First-principles data

According to DFT-HSE06, Ti4AuSiN2 (space group P-6m2) has a formation energy of -1.24 eV per atom.
At the DFT-r2SCAN level, NbSb4 (space group C2/c) (remark: without LO-TO splitting) shows a highest zone-center phonon of 221 cm⁻¹.
At the DFT-PBEsol level, Rb2NiBr5 (space group I4mm) shows a formation energy of -1.18 eV per atom.
At the DFT (LDA) level, BaAgSb (space group P-6m2) shows a density of states within about 0.2 eV of the Fermi level of 0.262 states/eV per atom and a mean Fermi velocity of 2.208 10⁵ m/s.
According to DFT-PBEsol, Zn6HfO8 (space group Fm-3m) (remark: doubtful: two programs disagree under PBEsol) has a static dielectric constant of 25.2.
At the PET-OMat-S (machine-learned potential) level, MgZr3Ir2NiAl2 (space group Amm2) (remark: without LO-TO splitting) shows a highest zone-center phonon of 310 cm⁻¹.
According to DFT-PBEsol, Mn3Co4Ge2 (space group P-3m1) has a lowest optical phonon at the zone centre (negative if imaginary) of 122.0 cm⁻¹.
According to DFT-r2SCAN, HfCoAl5 (space group P4/mmm) has a density of states within about 0.2 eV of the Fermi level of 0.313 states/eV per atom.
At the DFT-r2SCAN level, Au2Ag (space group I4/mmm) (fixed Au2In cell) shows a density of states within about 0.2 eV of the Fermi level of 0.258 states/eV per atom, a mean Fermi velocity of 12.49 10⁵ m/s, a Drude plasma energy (mean over directions) of 7.698 eV, a Drude plasma energy (in the basal plane) of 7.524 eV, a Drude plasma energy (along c) of 8.033 eV and a resistivity times mean free path, ρλ (mean over directions) of 10.90 10⁻¹⁶ Ω m².
According to DFT-r2SCAN, Al3NiPt4 (space group I4/mmm) has a theoretical band gap of 0.00 eV.
According to DFT-r2SCAN, RbLiWO4 (space group I-4) (-2.4% [001] uniaxial strain) has a lowest optical phonon at the zone centre (negative if imaginary) of 79.14 cm⁻¹.
According to GLLB-SC, HfGe2Si3N8 (space group R-3m) has a theoretical band gap of 2.32 eV.
At the DFT-r2SCAN level, MgRuGe2O6 (space group C2/m) (on the lattice of MgRuPb2O6) shows a magnetic moment of 0.13 μB per atom.
According to LAK, rutile HfO2 ((001) in-plane biaxial strain of -1%) has a volume of 12.4 Å³ per atom. Experiment gives unstrained HfO2 (P21/c) a volume of 11.53 Å³/atom (diffraction).
At the DFT-PBEsol level, ScIrGa2 (space group Cmcm) (under 4.5 GPa pressure) shows a density of states within about 0.2 eV of the Fermi level of 0.585 states/eV per atom.
At the DFT-HSE06 level, CoIn2Cu (space group P4/mmm) (remark: not the ground state; doubtful: it relaxed to a cell whose proportions differ from the given one's by over 8%) shows a magnetic moment of 0.47 μB per atom.
At the DFT-PBEsol level, Lu2CuO4 (space group Cmce) (on the lattice of La2CuO4) shows a mean distance to the nearest neighbour of 2.062 Å and a mean distance from the Lu site to its 8 nearest neighbours of 2.615 Å.
According to DFT (LDA), Sr2Sc2O5 (space group C2/m) (remark: doubtful: it includes the strain energy of another functional's geometry) has a formation energy of -3.49 eV per atom.
According to GW (G0W0@PBE), cubic BaF2 has a theoretical band gap of 9.70 eV. Experimentally, it has a band gap of 11.0 eV (cubic fluorite).
At the r2SCAN+D3(BJ) level, Mg2CdI6 (space group C2/m) shows a lowest optical phonon at the zone centre (negative if imaginary) of 37.39 cm⁻¹.
According to GFN1-xTB (tight binding), B4AsP3 (space group P-43m) has a hole mass (harmonic mean over directions) of 0.224 m_e, a shear modulus (Hill average) of 132.9 GPa, a Young's modulus (Hill average) of 311.7 GPa, a highest zone-centre vibration of the computed cell of 760.9 cm⁻¹, an energy of mixing from BP and BAs in the F-43m structure of 16.47 meV/atom and a Poisson's ratio (Hill average) of 0.173.
At the r2SCAN+rVV10 level, Y2IrSi (space group Amm2) shows a density of states within about 0.2 eV of the Fermi level of 0.627 states/eV per atom and a mean Fermi velocity of 3.358 10⁵ m/s.
At the DFT-PBEsol level, VRu2 (space group Immm) (fixed VNi2 cell) (remark: without LO-TO splitting) shows a highest zone-center phonon of 349 cm⁻¹.
According to DFT-r2SCAN, Hg3S2Se (space group Cmc21) has a volume of 27.2 Å³ per atom.
At the PET-OMat-S (machine-learned potential) level, MoFe5 (space group C2/m) (remark: without LO-TO splitting) shows a highest zone-center phonon of 295 cm⁻¹.
At the HSE12s level, SrHgF4 (space group P4/mmm) shows a theoretical band gap of 4.72 eV.
According to TM, Ta2TiSi3C6 (space group P3m1) has a volume of 12.0 Å³ per atom.
At the DFT-HSE06 level, MgCdZnTe3 (space group R3m) shows a volume of 32.7 Å³ per atom.
At the DFT-PBEsol level, Ge3Sn (space group R3m) shows an elastic constant C33 of 121.1 GPa, an elastic constant C44 of 32.78 GPa, a Poisson's ratio (Hill average) of 0.245, a Vickers hardness (empirical estimate) of 5.401 GPa, a longitudinal speed of sound in a polycrystal of 4.416 km/s and a transverse speed of sound in a polycrystal of 2.566 km/s.
At the DFT-PBEsol level, Hf2CN (space group Pnnm) shows an electron-phonon coupling constant λ of 0.545 and an electrons' mean free path at 300 K of 4.965 nm.
At the optB88-vdW level, Ba2F5 (space group Ibam) shows a volume of 17.4 Å³ per atom.
According to DFT-r2SCAN, Si5CGe4 (space group I-4m2) (+2.4% shear deformation between [110] and [001]) has a density of states within about 0.2 eV of the Fermi level of 0.028 states/eV per atom, an energy relative to the unstrained cell of 2.804 meV/atom and a shear stress of 2.000 GPa.